Computed values

| Crystal | Symmetry | Case | Functional | Remark | V/N [Å³/atom] | experiment |
|---|---|---|---|---|---|---|
| beta-gallium mononitride | - | at 4 GPa | LDA | - | 10.9 | GaN (P63mc) at ambient pressure: volume = 11.52 Å³/atom (diffraction) |
| Sr₂Pd₂FeRuGe₄ | C222, no. 21 | - | r2SCAN | doubtful | 19.4 | - |
| MgAl₂Se₄ | P-42m, no. 111 | - | PBEsol | - | 24.8 | - |
| RbAuO₂ | C2/m, no. 12 | - | PBEsol+D3(BJ) | - | 17.2 | RbAuO2 (Cmcm): volume = 20.89 Å³/atom (diffraction) |